Simulation summary

| Formula | Space group | experiment | Method | Volume [Å³ per atom] |
|---|---|---|---|---|
| Au3CdPb | P3m1 | - | DFT (PBEsol) | 21.5 |
| Cs2Rb2Au7Sn2 | R3m | - | DFT (PBEsol) | 30.2 |
| anhydrite (anhydrous calcium sulfate) | Cmcm | volume 12.73 Å³/atom (diffraction) | PET-OMAD-S (machine-learned potential) | 12.6 |
| ZnCd3O4 | P-43m | - | WC | 15.0 |
| Hf4AlNbC6 | C2 | - | DFT (PBE) | 12.0 |
| α-AgF2 | Pbca | volume 13.80 Å³/atom (diffraction) | DFT-LDA | 13.0 |
| PdCo2Si6 | P-3m1 | - | MACE-MPA-0 (machine-learned potential) | 14.0 |
| BiSbSeTe2 | R3m | - | RPBE+D3 | 32.3 |